Task: estimate the DFT-PBEsol result for KAlHf2O6 (#123) (remark: doubtful: the gap is so narrow that the bands may be crossed or inverted).
Answer: calculated Eg^dir 0.533 eV

Q: What does DFT-PBE give for ordered CdIn1.5Ga0.5O4 (#166) (remark: doubtful)?
A: The harmonic mean of the directional hole effective masses is 1.583 mₑ.

Task: estimate the DFT-PBEsol result for hcp Ru (P63/mmc) (at 8 GPa).
Answer: change in cell volume -2.149 %

Q: What does WC give for FeCoAgPb (F-43m) (remark: doubtful)?
A: The near-Fermi-level density of states (DOS, window half-width ≈ 0.2 eV) is 0.640 states/eV per atom and the electron spin polarization in an energy window around EF is -46.28 %.

Q: What does PET-MAD-S 1.6+D3(BJ) (machine-learned potential) give for aluminum antimonide (#216) (fixed GaSb cell)?
A: The bulk modulus K is 57 GPa.
In experiments on unstrained AlSb (sphalerite, F-43m), the bulk modulus is 59.3 GPa (300 K, from elastic constants, ultrasonic wave propagation).

Task: estimate the DFT (LDA) result for LiMn4O8 (R-3m).
Answer: largest on-site spin moment 2.529 Bohr magnetons

Task: estimate the DFT-PBEsol result for Cs2AgGaF6 (Fm-3m).
Answer: volume 16.8 Å^3/atom

Task: estimate the WC result for SnMoS4 (#74).
Answer: near-Fermi-level density of states (DOS, window half-width ≈ 0.4 eV) 0.483 states/eV per atom

Q: What does DFT-PBE give for L12 Pt3Mn (non-spin-polarized)?
A: The near-Fermi-level density of states (DOS, window half-width ≈ 0.4 eV) is 1.981 states/eV per atom and the energy difference ΔE with respect to the ferromagnetically initialised state is 1446 meV per Mn atom.

Task: estimate the PBE+U result for Eu12Fe6Au (#204).
Answer: magnetic moment per atom 3.92 μB/atom

Task: estimate the PBE+U result for BaCr3O7 (#59).
Answer: magnetic moment per atom 0.55 μB/atom

Q: What does SevenNet-l3i5 (machine-learned potential) give for ordered Sc0.25Ga0.5Al0.25N (#111) (remark: without LO-TO splitting)?
A: The top zone-centre optical mode is 690 1/cm.

Task: estimate the Stillinger-Weber (force field) result for lonsdaleite silicon.
Answer: volume 20.0 Å^3/atom
When Si (Fd-3m) is measured, the volume is 20.02 Å³/atom (298 K, diffraction).

Task: estimate the SevenNet-l3i5 (machine-learned potential) result for WMoRu3Co3 (#6) (remark: without LO-TO splitting).
Answer: top zone-centre optical mode 259 1/cm

Task: estimate the vdW-DF-cx result for HfPtSe4 (#10).
Answer: volume 22.9 Å^3/atom

Task: estimate the PET-OMAD-S+D3(BJ) (machine-learned potential) result for KNaGeAs2 (#46).
Answer: lowest zone-center optical phonon frequency (negative if imaginary) 61.78 1/cm

Task: estimate the DFT-PBE result for TiSnS4 (#74) ([010] axis strained uniaxially by -1%).
Answer: volume 22.3 Å^3/atom

Task: estimate the PET-MAD-S 1.6 (machine-learned potential) result for MoAl3 (#139).
Answer: formation energy from the elements -0.32 eV/atom

Task: estimate the DFT-PBEsol result for PdFe (#166) (fixed NiFe cell).
Answer: magnetic moment per atom 1.42 μB/atom
As measured, unstrained PdFe (alloy, Fm-3m) has a saturation moment per atom of 1.685 μB (magnetic induction).

Task: estimate the DFT-PBE result for tetragonal PbTiO3 (P4mm) (-3.6% biaxial strain in the (001) plane) (remark: doubtful: it relaxed to a cell whose proportions differ from the given one's by over 8%).
Answer: volume 13.9 Å^3/atom
In the lab, unstrained PbTiO3 (P4mm) shows a volume of 12.63 Å³/atom (diffraction).

Task: estimate the DFT-PBEsol result for ScIn2GaO6 (R3) (+1.5% biaxial strain in the (0001) plane).
Answer: volume 11.9 Å^3/atom

Q: What does DFT-PBE give for ordered In0.2Ga0.6Al0.2N (#8) ([100] axis strained uniaxially by +2%)?
A: The elastic strain energy is 4.369 meV per atom and the uniaxial stress σ (positive in tension) is 5.808 GPa.

Task: estimate the DFT (LDA) result for Sn2HfGeSi2N8 (#6) ((001) plane strained biaxially by +0.8%).
Answer: volume 13.5 Å^3/atom

Task: estimate the MACE-MPA-0 (machine-learned potential) result for Au2Ag2SnSb (Pmm2).
Answer: formation energy from the elements -0.01 eV/atom